First-principles data

formula  space group  system  experiment  method  atomic volume [Å^3/atom]
LaSO  Cmce  -3.6% biaxial strain in the (010) plane  unstrained LaSO (Cmce): volume 19.43 Å³/atom (diffraction)  PET-OMAD-S (machine-learned potential)  18.5
K4NiO4  C2/m  -  -  r2SCAN meta-GGA  17.5
C6H11NS5  P1  -  -  rVV10  11.6
Zr3NbAl2N2 (zirconium niobium aluminum nitride)  P3m1  -  -  DFT (PBEsol)  15.5
Se2Te4Ti2Zr  P3m1  under biaxial strain of -1.6% in the (0001) plane  -  rVV10  27.6
AgTaF6 (silver tantalum fluoride)  P42/mcm  -  volume 14.98 Å³/atom (diffraction)  DFT (PBEsol)  14.8
F8MgO2V2  C2/m  under biaxial strain of -1% in the (001) plane  -  rev-vdW-DF2  14.1
Ag7Al  Fmmm  -  -  GFN1-xTB (tight binding)  18.5